## CaGeIn4Se8 (R3m), at the lattice parameters of CaGeIn4S8
r²SCAN results
remark: doubtful: a control may not isolate what it is meant to, or may not be quite as described
DOS within ~0.4 eV of E_F: 0.135 states/eV per atom

## RbBa2O6At (R-3)
GGA-PBEsol results
cell volume per atom: 18.2 Å³/atom

## Pb7Sn3 (C2/m), -1% biaxial strain in the (001) plane
GGA-PBEsol results
remark: without LO-TO splitting
highest phonon wavenumber at q = 0 (without LO–TO splitting): 85 cm-1

## LaSc2F3At6 (Cm), at the lattice parameters of LaY2F3At6
rVV10 results
remark: doubtful: a control may not isolate what it is meant to, or may not be quite as described; without LO-TO splitting
highest phonon wavenumber at q = 0 (without LO–TO splitting): 264 cm-1

## Ba2ScSbO6 (Fm-3m)
r²SCAN results
cell volume per atom: 13.9 Å³/atom

## Mg2CoAg (P4/mmm), on the lattice of Mg2PtAg
PBEsol+SOC results
magnetic moment: 0.18 μ_B/atom

## BaCdOPo (P63mc)
r2SCAN+rVV10 results
ΔE_f: -1.63 eV/atom

## Na2RbPS4 (I-42m)
r2SCAN+SOC results
calculated min. direct gap: 3.030 eV

## MoPt2 (Immm), +0.8% biaxial strain in the (100) plane
HSE results
cell volume per atom: 15.1 Å³/atom
experiment: unstrained MoPt2 (Immm): volume = 15.06 Å³/atom (diffraction)

## ordered CdSe0.6Te0.4 (Imm2)
evGW@r2SCAN results
calculated min. direct gap: 1.399 eV
experiment: CdSe0.6Te0.4 (hexagonal, P63mc): band gap = 1.55 eV (film, optical absorption)

## TiCuZnCd (Pmmm)
HSE results
ΔE_f: 0.04 eV/atom

## Sr2SbBr (R-3m)
GGA-PBEsol results
ΔE_f: -1.51 eV/atom